Computed values

[r2SCAN meta-GGA] ordered Mg0.4Cd0.6Te (R3m), +2% axial strain in the [0001] direction: average volume per atom = 35 Å^3/atom
[DFT (PBE)] MoAl2 (I41/amd): average volume per atom = 15 Å^3/atom
[PET-OMat-S+D3(BJ) (machine-learned potential)] InSbSe2Te (R3m): average volume per atom = 27 Å^3/atom
[DFT (PBE)] ordered Ga0.5Al0.5As (Pmn21): average volume per atom = 24 Å^3/atom
[PET-MAD-S 1.6 (machine-learned potential)] Ni2PtRuSi4 (Pm): average volume per atom = 13 Å^3/atom
[DFT (PBEsol)] ordered Mg0.2Zn0.8O (P63mc): average volume per atom = 12 Å^3/atom
[PET-OMat-S (machine-learned potential)] TiSiO4 (I41md): average volume per atom = 9 Å^3/atom
[SevenNet-0 (machine-learned potential)] Zr4MoN5 (Immm): average volume per atom = 12 Å^3/atom
[r2SCAN+D3(BJ)] MgZnO2 (P-6m2), -0.75% biaxial strain in the (10-10) plane: average volume per atom = 11 Å^3/atom
[r2SCAN meta-GGA] Pb2SbI (P3m1): average volume per atom = 41 Å^3/atom
[PET-OMat-S (machine-learned potential)] Co3Mn (P4/mmm): average volume per atom = 11 Å^3/atom
[r2SCAN meta-GGA] ordered ZnS0.5Se0.5 (P-4m2): average volume per atom = 21 Å^3/atom
[r2SCAN meta-GGA] Ta2Si (I4/mcm): average volume per atom = 16 Å^3/atom
[MACE-MPA-0 (machine-learned potential)] VGaO4 (Cmmm): average volume per atom = 10 Å^3/atom
[DFT (PBEsol)] ordered Hf0.5Ti0.5MoSi4 (Pm), under biaxial strain of +1.6% in the (100) plane: average volume per atom = 15 Å^3/atom
[DFT (PBEsol)] Mn3CoLi2O8 (R3m), under biaxial strain of +0.5% in the (0001) plane: average volume per atom = 9 Å^3/atom
[PET-OMAD-S (machine-learned potential)] InAgB2C2 (P-3m1), under an applied pressure of 3 GPa: average volume per atom = 11 Å^3/atom
[DFT (PBEsol)] ordered Hf0.5Zr0.5S2 (P-4m2): average volume per atom = 20 Å^3/atom
[PET-MAD-S 1.6+D3(BJ) (machine-learned potential)] H4AlNF4 (I4/mcm): average volume per atom = 8 Å^3/atom [measured: H4AlNF4 (P42/mbc): volume 8.12 Å³/atom (diffraction)]
[DFT (PBE)] ordered InP0.5As0.5 (R3m), under biaxial strain of -1.2% in the (11-20) plane: average volume per atom = 28 Å^3/atom
[rVV10] AgNO2 (Imm2): average volume per atom = 14 Å^3/atom [measured: volume 14.10 Å³/atom (diffraction)]
[DFT (PBE)] CsCl-type AgF, under biaxial strain of -2% in the (001) plane: average volume per atom = 14 Å^3/atom [measured: unstrained AgF (Fm-3m): volume 14.89 Å³/atom (diffraction)]
[PET-MAD-S 1.6 (machine-learned potential)] In2Al4N5P (P3m1), -1% biaxial strain in the (0001) plane: average volume per atom = 13 Å^3/atom
[DFT (PBE)] PdRuSc (Imma): average volume per atom = 17 Å^3/atom
[r2SCAN+D4] ordered In0.25Ga0.75Te0.25Se0.75 (P3m1): average volume per atom = 27 Å^3/atom
[DFT (PBEsol)] MnNiF4 (Cmmm), -1.6% uniaxial strain along [100]: average volume per atom = 12 Å^3/atom
[SevenNet-l3i5+D3(BJ) (machine-learned potential)] stishovite (SiO2) (P42/mnm), at 6 GPa: average volume per atom = 8 Å^3/atom [measured: SiO2 (P42/mnm) at ambient pressure: volume 7.75 Å³/atom (diffraction)]
[PBE+U] NiNaAsO4 (R-3): average volume per atom = 14 Å^3/atom
[MACE-MPA-0 (machine-learned potential)] B-Nb2O5 (C2/c): average volume per atom = 13 Å^3/atom [measured: volume 11.91 Å³/atom (diffraction)]
[MACE-MPA-0 (machine-learned potential)] MgHgH3F (Amm2), at 2 GPa: average volume per atom = 12 Å^3/atom
[r2SCAN meta-GGA] BiInAg (Imm2): average volume per atom = 25 Å^3/atom
[DFT (PBEsol)] As3InO4Se2 (Amm2): average volume per atom = 15 Å^3/atom